In experiments on ThS2 (Pnma), the formation enthalpy is -626.3 kJ/mol (298 K). Within vdW-DF-cx, cotunnite-type ThS2 is found to have a formation energy per atom of -2.12 eV per atom.
CrP4 (C2/c, no. 15) was studied in vdW-DF-cx, where its formation energy per atom equals -0.35 eV per atom.
Within r²SCAN, In2BP3O12 (P63/m) is found to have a formation energy per atom of -2.32 eV per atom.
α-FeP4 was studied in vdW-DF3-opt2, where its formation energy per atom equals -0.44 eV per atom.
Within HSE06+D3, half-Heusler TiPtSn is found to have a formation energy per atom of -0.97 eV per atom.
In the lab, Bi2O2Se (I4/mmm) shows a formation enthalpy of -437.7 kJ/mol, or -0.9072 eV/atom (298 K, temperature dependence of measured decomposition pressure). Bi2O2Se (I4/mmm, no. 139) was studied in r²SCAN, corrected for spin-orbit coupling, where its formation energy per atom equals -0.87 eV per atom.
As measured, CoP (Pnma) has a formation enthalpy of -125.5 kJ/mol (MnP type, from red phosphorus). MnP-type CoP was studied in RPBE, where its formation energy per atom equals -0.52 eV per atom.
Within MS2, Na3Si17 (Fd-3m) is found to have a formation energy per atom of 0.03 eV per atom.
EuBiW2O9 (Pnma) was studied in revPBE, where its formation energy per atom equals -2.05 eV per atom.
RbCuZrSe3 (Cmcm) was studied in HSE06+D3, where its formation energy per atom equals -1.32 eV per atom.
In the lab, Ir2S3 (Pbcn) shows a formation enthalpy of -234 kJ/mol. Ir2S3 (Pbcn, no. 60) was studied in r²SCAN+rVV10, corrected for spin-orbit coupling, where its formation energy per atom equals -0.51 eV per atom.
Experiment gives PbS (Fm-3m) a formation enthalpy of -98 kJ/mol (give or take 0.023, at 298 K, by oxide melt solution calorimetry). galena (PbS) was studied in r²SCAN+D3, where its formation energy per atom equals -0.68 eV per atom.
Within vdW-DF-cx, Cs2CdGe3Se8 (P212121, no. 19) is found to have a formation energy per atom of -0.62 eV per atom.
Experimentally, CaSe (Fm-3m) has a formation enthalpy of -88 kcal/mol (298 K). Within PET-MAD (a learned potential that was trained on r²SCAN), at its own relaxed structure and not DFT's, rock-salt CaSe is found to have a formation energy per atom of -2.33 eV per atom.
Within r²SCAN+D4, half-Heusler ZrNiSn is found to have a formation energy per atom of -0.76 eV per atom.
Experimentally, Co2TiSi (Fm-3m) has a formation enthalpy of -245 kJ/mol (give or take 0.018, at 298 K, by direct synthesis calorimetry). full-Heusler Co2TiSi was studied in PBEsol, where its formation energy per atom equals -0.73 eV per atom.
spinel CuRh2S4 was studied in BLYP, where its formation energy per atom equals -0.44 eV per atom.
KAg2SbS3 (P-1, no. 2) was studied in MS2, where its formation energy per atom equals -0.45 eV per atom.
VAu2 (Cmcm, no. 63) was studied in HSEsol, where its formation energy per atom equals -0.27 eV per atom.
When MnTe2 (Pa-3) is measured, the formation enthalpy is -123.4 kJ/mol (cubic, 298 K). Within r²SCAN, pyrite-type MnTe2 (Pa-3, no. 205) is found to have a formation energy per atom of -0.40 eV per atom.
orthorhombic CsPbBr3 was studied in HSE06, where its formation energy per atom equals -1.43 eV per atom.
Within PBE, YB6 (Pm-3m, no. 221) is found to have a formation energy per atom of -0.41 eV per atom.
When RbBH4 (Fm-3m) is measured, the formation enthalpy is -246 kJ/mol (298 K). cubic RbBH4 (F-43m, no. 216) was studied in B3LYP, where its formation energy per atom equals -0.48 eV per atom.
Within PBE+D3, yellow-phase CsSnI3 (Pnma) is found to have a formation energy per atom of -0.97 eV per atom.